monoclinic TaCr5N6 [Cm] (spin polarization neglected) was studied in PBE, where its cell volume per atom equals 9 Å³ per atom.
Within PBE+D3(BJ), monoclinic Bi3SbTe6 [Cm] (under biaxial strain of -1% in the (100) plane) is found to have a cell volume per atom of 33 Å³ per atom.
monoclinic GeSi2C2Sn [Cm] (under biaxial strain of -0.75% in the (100) plane) was studied in LDA, where its cell volume per atom equals 14 Å³ per atom.
Measurements on unstrained MgSiO3 (P21/c) find a volume of 10.41 Å³/atom (diffraction). clinoenstatite (magnesium metasilicate) (under uniaxial strain of +1.2% in the [100] direction) was studied in PBEsol, where its cell volume per atom equals 10 Å³ per atom.
trigonal Cd3Se2Te [P3m1] was studied in MACE-MPA-0+D3(BJ) (machine-learned potential), where its cell volume per atom equals 31 Å³ per atom.
Experimentally, BaI2 (Pnma) has a volume of 42.18 Å³/atom (diffraction). rhombohedral barium iodide (BaI2) [R-3m] was studied in optB88-vdW, where its cell volume per atom equals 49 Å³ per atom.
When unstrained WSe2 (P63/mmc) is measured, the volume is 20.26 Å³/atom (diffraction). Within LDA, 2H-tungsten diselenide (under biaxial strain of +1% in the (0001) plane) is found to have a cell volume per atom of 20 Å³ per atom.
Within PBE, orthorhombic La2ScNb [Pmm2] is found to have a cell volume per atom of 28 Å³ per atom.
In experiments on BaFeO3 (R3m), the volume is 13.08 Å³/atom (293 K, diffraction). Within r²SCAN, BaFeO3 [Pm-3m] (no spin) is found to have a cell volume per atom of 12 Å³ per atom.
Within PBE+U, InCrO3 [Pnma] is found to have a cell volume per atom of 11 Å³ per atom.
Measurements on Al2O3 (C2/m) find a volume of 9.37 Å³/atom (diffraction). θ-aluminum oxide [C2/m] was studied in MACE-MPA-0 (machine-learned potential), where its cell volume per atom equals 10 Å³ per atom.
Within LDA, tetragonal Ti2Pd3AlCl2 [I-4m2] is found to have a cell volume per atom of 17 Å³ per atom.
Within PBEsol, PbSiGe2 [P3m1] (-2.25% uniaxial strain along [11-20]) is found to have a cell volume per atom of 26 Å³ per atom.
PbSn4Te5 [I4/mmm] (+3% uniaxial strain along [100]) was studied in PBEsol, where its cell volume per atom equals 32 Å³ per atom.
Within PBE, orthorhombic calcium digermanide (CaGe2) [Cmmm] is found to have a cell volume per atom of 24 Å³ per atom.
In experiments on Au (Fm-3m) at ambient pressure, the volume is 16.88 Å³/atom (293 K, diffraction). fcc gold (pressure: 16 GPa) was studied in r²SCAN, where its cell volume per atom equals 16 Å³ per atom.
Within PET-OMat-S (machine-learned potential), triclinic CrPt2CoO4 [P-1] (under biaxial strain of +1.6% in the (010) plane) is found to have a cell volume per atom of 11 Å³ per atom.
orthorhombic KNaNiF4 [Fmm2] (pressure: 5 GPa) was studied in PBE, where its cell volume per atom equals 13 Å³ per atom.
Within SevenNet-0 (machine-learned potential), PtAuSn8 [C222] is found to have a cell volume per atom of 26 Å³ per atom.
Experimentally, unstrained Si (Fd-3m) has a volume of 20.02 Å³/atom (300 K, diffraction). Within PBE, Si [C2/m] (+1.2% uniaxial strain along [100]) is found to have a cell volume per atom of 21 Å³ per atom.
rhombohedral PbGe [R3m] was studied in MACE-MPA-0 (machine-learned potential), where its cell volume per atom equals 32 Å³ per atom.
rhombohedral Li2Zn [R3m] was studied in PBE (remark: doubtful), where its cell volume per atom equals 17 Å³ per atom.
HgBa2Ca2Cu3O8 [P4/mmm] (+0.8% uniaxial strain along [100]) was studied in PBEsol, where its cell volume per atom equals 15 Å³ per atom.
Pb2SSe [P4/mmm] was studied in PBEsol, where its cell volume per atom equals 27 Å³ per atom.
Within MACE-MPA-0 (machine-learned potential), cubic Fe3Co [Pm-3m] is found to have a cell volume per atom of 12 Å³ per atom.
trigonal SiGe [P3m1] (under uniaxial strain of -1% in the [1-100] direction) was studied in GFN1-xTB (tight binding), where its cell volume per atom equals 23 Å³ per atom.
InGaSSe [R3m] was studied in PBE+D3(BJ), where its cell volume per atom equals 25 Å³ per atom.
Within GFN1-xTB (tight binding), monoclinic Al4GaP4Sb [Cm] (under biaxial strain of -4.5% in the (001) plane) is found to have a cell volume per atom of 21 Å³ per atom.
Experimentally, unstrained GaAs (F-43m) has a volume of 22.59 Å³/atom (diffraction). SC16 GaAs [Pa-3] (-1.5% biaxial strain in the (111) plane) was studied in Tersoff (force field), where its cell volume per atom equals 20 Å³ per atom.
Within PET-MAD-S 1.6 (machine-learned potential), monoclinic ZrSi2O6 [C2] is found to have a cell volume per atom of 16 Å³ per atom.
Measurements on Sb (P63/mmc) find a volume of 25.11 Å³/atom (diffraction). Within rev-vdW-DF2, hexagonal antimony (Sb) [P6_3/mmc] is found to have a cell volume per atom of 27 Å³ per atom.
Si3C2Ge [P3m1] (at 2 GPa) was studied in LDA, where its cell volume per atom equals 13 Å³ per atom.